{"formula": "MoN4Sc3", "sg": "P2/c", "case": "(110) slab, 7.9 Å film", "xc": "DFT-HSE06", "computed direct band gap [eV]": 0.683}
{"formula": "CaCu3Sn4O12", "sg": "Im-3", "case": "N substituting for O, 1 in 24", "xc": "LDA+U", "cell spin magnetic moment [μB]": 5, "largest local magnetic moment (spin contribution) [μB]": 0.635}
{"formula": "Co4Ni2Ru", "sg": "I4mm", "case": "(100) slab, 5.0 Å film", "xc": "DFT-r2SCAN", "remark": "doubtful: the cells may differ in a second way, such as a distortion that only some of them made, so their differences needn't come from the stated change", "vacuum work function [eV]": 4.73}
{"formula": "Br2Cd", "case": "Tl-for-Cd substitution (TlCd) in a sheet, 1 in 12", "xc": "DFT-r2SCAN", "cell spin magnetic moment [μB]": 1, "largest local magnetic moment (spin contribution) [μB]": 0.302}
{"formula": "GaLa2Ni2", "sg": "Cmmm", "case": "neutral Ni-on-Ga antisite (NiGa), 30-atom cell", "xc": "DFT-r2SCAN", "density of electronic states g(E) within roughly 0.4 eV on either side of the Fermi level [states/eV per atom]": 0.746}
{"formula": "Ba2Pd4InSn3", "sg": "P-4m2", "case": "neutral Pd vacancy (site 2 of 3), 30-atom cell, from the pure elements", "xc": "DFT-PBEsol", "formation enthalpy [eV]": 1.19}
{"formula": "tetragonal GeS2", "sg": "I-42d", "xc": "DD-RSH-CAM", "computed widest band gap in the vicinity of the Fermi level [eV]": 4.130, "computed energy separation between the highest filled and lowest empty states [eV]": 4.130, "measured": "GeS2 (amorphous): optical gap 3.15 eV"}
{"formula": "ordered ScSi1.5Ge1.5", "sg": "C2/m", "xc": "BEEF-vdW", "density of electronic states g(E) within roughly 0.4 eV on either side of the Fermi level [states/eV per atom]": 0.359}
{"formula": "GaAl2N2P", "sg": "P3m1", "case": "neutral N vacancy (next to 1 Al and 3 Ga), 24-atom cell", "xc": "DFT-PBEsol", "density of electronic states g(E) within roughly 0.4 eV on either side of the Fermi level [states/eV per atom]": 0.185}
{"formula": "NbO4V", "sg": "I4_1/a", "case": "(001) slab, 7.6 Å film", "xc": "WC", "vacuum work function [eV]": 4.63}
{"formula": "Ge3N4O3Y2", "case": "(100)-cut slab, about 8 Å thick (on the ordered crystal's own axes), with Sb for the outermost N", "xc": "DFT (LDA)", "ionization potential [eV]": 4.06}
{"formula": "Fe3Co3Ni4", "sg": "P3m1", "case": "Cu substituting for Ni (next to 3 Fe and 9 Ni), 25% Cu", "xc": "DFT-PBEsol", "length of lattice vector a [angstrom]": 2.463, "cell parameter along the c axis [angstrom]": 20.33, "mean distance between the dopant and its 12 nearest neighbours [angstrom]": 2.497, "relative change in volume per atom [%]": 0.815}
{"formula": "Mg5PtZn4", "sg": "P4/mmm", "case": "neutral Zn monovacancy (VZn) (8-fold site), 40-atom cell", "xc": "DFT-PBEsol", "density of electronic states g(E) within roughly 0.4 eV on either side of the Fermi level [states/eV per atom]": 0.312}
{"formula": "Mo2Nb3Ru", "sg": "Cmmm", "xc": "PET-OMat-S (machine-learned potential)", "incompressibility [GPa]": 219}
{"formula": "BrCa3ClIP", "sg": "Pmmm", "xc": "DFT-PBEsol", "enthalpy of formation [eV per atom]": -1.81}
{"formula": "paramelaconite (Cu4O3)", "case": "P-for-Cu substitution (PCu) (4-fold site), 1 in 16", "xc": "DFT-r2SCAN", "mean distance between the dopant and its 4 nearest neighbours [angstrom]": 1.766, "relative change in volume per atom [%]": 0.144}
{"formula": "CdCu2S2Se2Si", "sg": "Fmm2", "xc": "DFT-r2SCAN", "direction-averaged hole mass mh (harmonic mean) [m0]": 0.458}
{"formula": "Ba3Ga4Si2", "sg": "C2/m", "xc": "DFT-r2SCAN", "volume [Å3/atom]": 27.5}
{"formula": "Ga6N5Sb", "sg": "Pm", "case": "neutral N-on-Ga antisite (NGa) (site 1 of 6), 24-atom cell", "xc": "DFT-HSE06", "density of electronic states g(E) within roughly 0.4 eV on either side of the Fermi level [states/eV per atom]": 0.057}
{"formula": "AuBa2Ga4Pt3", "sg": "P-4m2", "case": "neutral Pt monovacancy (VPt) (4-fold site), 30-atom cell", "xc": "DFT-PBEsol", "density of electronic states g(E) within roughly 0.4 eV on either side of the Fermi level [states/eV per atom]": 0.591}
{"formula": "PtTa5", "sg": "Cmmm", "xc": "r²SCAN+D3(BJ)-ATM", "enthalpy of formation [eV per atom]": -0.25}
{"formula": "Bi2WO6", "sg": "Aea2", "xc": "DFT-PBEsol", "enthalpy of formation [eV per atom]": -1.76, "measured": "Bi2WO6 (Pca21): formation enthalpy -1441 kJ/mol (oxide-melt solution calorimetry)"}
{"formula": "LaCoC2", "sg": "Amm2", "case": "(010) surface, 11.3 Å film", "xc": "DFT-PBEsol", "specific surface energy [J/m2]": 1.96}
{"formula": "Ag6Hf3TiZr2", "sg": "Cmm2", "xc": "DFT-PBEsol", "volume [Å3/atom]": 18.6}
{"formula": "ordered InAs0.5Sb0.5", "sg": "P1", "case": "Se-for-Sb substitution (SeSb) (site 1 of 2), 1 in 8", "xc": "TM", "remark": "doubtful: it includes the strain energy of another functional's geometry", "substitutional energy [eV]": -0.41}
{"formula": "InAlPSb", "sg": "Pmc21", "case": "Sn substituting for Sb, 1 in 8", "xc": "r²SCAN+SOC", "computed widest band gap in the vicinity of the Fermi level [eV]": 0.253, "computed energy separation between the highest filled and lowest empty states [eV]": 0.000}
{"formula": "PbSn2Se2Te", "sg": "P3m1", "case": "(11-20) surface, 6.5 Å film", "xc": "MS-B86bl", "electron affinity [eV]": 3.84}
{"formula": "Cs2NiRh2S4", "case": "(110)-cut slab, about 8 Å thick (on the ordered crystal's own axes)", "xc": "DFT-PBEsol", "net magnetic moment μ [Bohr magnetons per atom]": 0.08}
{"formula": "AgBiCl6Rb2", "sg": "I4/m", "case": "(100) slab, 7.3 Å film", "xc": "DFT-PBEsol", "ionization potential [eV]": 6.27}
{"formula": "InIr4TlU4", "sg": "P4/m", "xc": "DFT-r2SCAN", "remark": "doubtful", "volume [Å3/atom]": 21.3}
{"formula": "ClSbSe", "sg": "R-3m", "xc": "LDA (VWN)", "computed direct band gap [eV]": 0.728}
{"formula": "Ta2RuFe3", "sg": "P63/mmc", "xc": "DFT-r2SCAN", "density of electronic states g(E) within roughly 0.4 eV on either side of the Fermi level [states/eV per atom]": 0.975, "near-EF spin polarization [%]": 4.12, "largest local magnetic moment (spin contribution) [μB]": 2.530}